Calculated properties

Zr2Cu4Si3Ge in No. 38 by MACE-MPA-0 (machine-learned potential) => atomic volume 14.7 Å³/atom
Sr2RuH6 in No. 225, (001) plane strained biaxially by +3% by PET-MAD-S 1.6+D3(BJ) (machine-learned potential) => atomic volume 12.5 Å³/atom; vs experiment: unstrained Sr2RuH6 (Fm-3m): volume 12.19 Å³/atom (diffraction)
CaPd2Ag4 in I4/mmm by r2SCAN+SOC => atomic volume 18.5 Å³/atom
Ga3AlSbAs3 in No. 38 by DFT-PBEsol => atomic volume 24.1 Å³/atom
TaPt5 in P2/m by HSE12s => atomic volume 15.3 Å³/atom
BaMgPF in P4/nmm by PET-OMAD-S (machine-learned potential) => atomic volume 21.7 Å³/atom
SnSi7 in No. 38 by GFN1-xTB (tight binding) => atomic volume 23.0 Å³/atom
MgCdHg3S5 in No. 160, (10-10) plane strained biaxially by -3% by PBEsol+D3(BJ) => atomic volume 23.6 Å³/atom
Li2PbGeS4 in No. 121 by DFT (r2SCAN) => atomic volume 20.9 Å³/atom
Tl4As3Bi in No. 215 by DFT (LDA) => atomic volume 31.3 Å³/atom
B2In2PAs3 in No. 8 by DFT-PBEsol => atomic volume 19.6 Å³/atom
CaZnGa in No. 194 by PET-OMAD-S (machine-learned potential) => atomic volume 20.4 Å³/atom